Simulation summary

| formula | symmetry | system | functional | remark | result | experimental value |
|---|---|---|---|---|---|---|
| simple cubic Sb | - | at p = 6 GPa | r2SCAN meta-GGA | - | average volume per atom 27.0 A^3/atom | Sb (Pm-3m) at ambient pressure: volume = 31.55 Å³/atom (diffraction) |
| MoS7TeW3 | - | isolated sheet, in-plane ε_xx = ε_yy = -1.2% | revTPSS | doubtful | EA 3.54 eV | - |
| Mg2O3Zn | P-3m1 | -2.4% biaxial strain in (0001), no Poisson relaxation | rigid-ion Morse (force field) | - | strain-induced change in total energy 15.34 meV per atom; mean biaxial stress (tension positive) -11.60 GPa | - |
| γ′-AlNi3 | - | at p = 16 GPa | EAM (force field) | - | average volume per atom 10.2 A^3/atom | - |
| TiO2-II | Pbcn | - | DFT (PBEsol) | - | average volume per atom 10.1 A^3/atom | TiO2 (P42/mnm): volume = 10.41 Å³/atom (diffraction) |
| GeMoSiZr | Pmmm | at p = 6 GPa | r2SCAN meta-GGA | - | average volume per atom 16.0 A^3/atom | - |
| Tb2Ni3In4Ga5 | Cmcm | - | DFT (PBE) | - | average volume per atom 18.4 A^3/atom | - |
| Nb3O8Ti | P2/m | +1.5% uniaxial strain parallel to [001] | DFT (PBEsol) | - | average volume per atom 11.3 A^3/atom | - |
| Nb2Ru5Ti3 | P2/m | +1.6% uniaxial strain parallel to [100] | r2SCAN meta-GGA | - | lattice constant a 7.044 Å; unit-cell edge length b 3.087 Å; c lattice constant 6.928 Å; mass per unit volume 9.201 g cm⁻³; mean nearest-neighbour (NN) spacing 2.663 Å; minimum first-shell distance around Ti 2.639 Å | - |
| Zn2SSe | P-4m2 | +2% biaxial strain in the (001) plane, other dimensions held | HSE06@PBE | - | calculated band gap 2.35 eV | - |
| β-quartz O2Si | - | +1.2% (10-10) biaxial strain | Tersoff (force field) | - | average volume per atom 14.4 A^3/atom | unstrained O2Si (P6222): volume = 13.23 Å³/atom (diffraction) |
| HgMgTe2 | R3m | - | SevenNet-l3i5 (machine-learned potential) | - | formation energy per atom -0.52 eV per atom | - |
| BiS2 | C2/m | +0.8% uniaxial strain parallel to [100] | DFT (PBEsol) | - | average volume per atom 23.2 A^3/atom | - |
| Cl2LiNaO8 | Amm2 | +2.4% biaxial strain in (100), no Poisson relaxation | HSE03 | - | calculated band gap 7.00 eV | - |
| NbO5Ta | P2/m | -2.25% [010] uniaxial strain, lateral dimensions fixed | DFT (PBEsol) | - | mean nearest-neighbour (NN) spacing 1.856 Å; minimum first-shell distance around O 1.809 Å; d_max from O to its first coordination shell 1.918 Å | - |
| Mo3Ru6Ni | P3m1 | - | r2SCAN meta-GGA | - | N(E) within ~0.2 eV of E_F 1.013 states/eV per atom | - |